- Sr2MnMoO5 [Ima2]: r2SCAN+U mean atomic volume 14 Å^3/atom
- RbHoSe2 [R-3m, no. 166]: r2SCAN+rVV10 formation energy -2.0 eV atom⁻¹
- YRuSi [P4/nmm, no. 129]: r2SCAN mass density 6.30 g/cc, energy relative to competing phases -35 meV atom⁻¹, E_coh 5.91 eV atom⁻¹, DOS(EF) 0.58 per eV per atom
- double perovskite Gd2ZnTiO6: r2SCAN mass density 7.47 g/cc, energy relative to competing phases 18 meV atom⁻¹, E_coh 6.37 eV atom⁻¹
- MnHfO4 [P2/c, no. 13]: r2SCAN+U mean atomic volume 10 Å^3/atom
- dittmarite-type KNiPO4·H2O: r2SCAN+U+rVV10 mass density 3.32 g/cc, energy relative to competing phases -22 meV atom⁻¹
- RbH2SI [Pmma]: rev-vdW-DF2 mass density 2.60 g/cc, energy relative to competing phases 32 meV atom⁻¹
- Li2MnFe2O5 [C2, no. 5]: r2SCAN mean atomic volume 11 Å^3/atom
- CrReO4 [I4_1md, no. 109]: r2SCAN+U formation energy -2.0 eV atom⁻¹
- Sr2CoO3F [I4mm, no. 107]: r2SCAN+rVV10 largest atom-resolved magnetic moment 2.55 μB, μ_0M_s 0.00 T, energy advantage of parallel spin alignment over the best alternative arrangement -125 meV per magnetic atom [experimental value: Sr2CoO3F (alloy, I4/mmm): ordered moment 3.18 μB (for Co, 3 K, neutron powder diffraction)]
- Sc2Cl3 (scandium sesquichloride) [C2/m, no. 12]: r2SCAN+rVV10 formation energy -2.1 eV atom⁻¹
- Cs2CrO4 (dicesium chromate) [P2_1/m, no. 11]: r2SCAN (remark: the crystal is unstable) decomposition energy per O2 released 5.67 eV per molecule